Computed values

[r²SCAN+D3(BJ)] Re3W2S6Se4 [Cm]: average DOS within approximately ±0.4 eV of the Fermi level = 0.326 states/eV per atom
[PBEsol] CaO4Cl2, neutral Cl vacancy in a sheet, 28-atom cell: net μ_spin per cell = 1 μ_B, maximum spin magnetic moment on a single atom = 0.323 μ_B
[PBEsol] PdGdKO3 [C2/m], neutral vacant oxygen site (next to 1 Pd), 36-atom supercell, elemental reference states: E_form = 3.18 eV
[PBEsol] NiUBa2O6 [Fm-3m]: unit-cell parameter a = 8.251 Å, crystal density = 7.892 g cm⁻³, mean nearest-neighbor separation = 2.225 Å, average distance from Ba to its 12 nearest neighbors = 2.917 Å; vs observed: a = 8.336 Å (experimental value quoted from Galasso)
[PBEsol] MgK2H3F [Immm], (100)-oriented surface, d_slab = 9.9 Å: E_surf = 0.38 J m⁻²
[HSEsol] GaNi2La [R-3m], (11-20)-oriented surface, d_slab = 12.4 Å: computed band gap = 0.00 eV
[r²SCAN] Ni9CeSi2 [I41/amd], neutral antisite nickel on the silicon sublattice, supercell size: 24 atoms: average outward breathing displacement of the defect's nearest neighbours = 0.016 Å, greatest distance moved by any host atom = 0.081 Å
[LDA] Al3Ga2Zr [C2/c], (001)-oriented surface, d_slab = 15.6 Å (remark: doubtful: it includes the strain energy of another functional's geometry): E_surf = 1.03 J m⁻²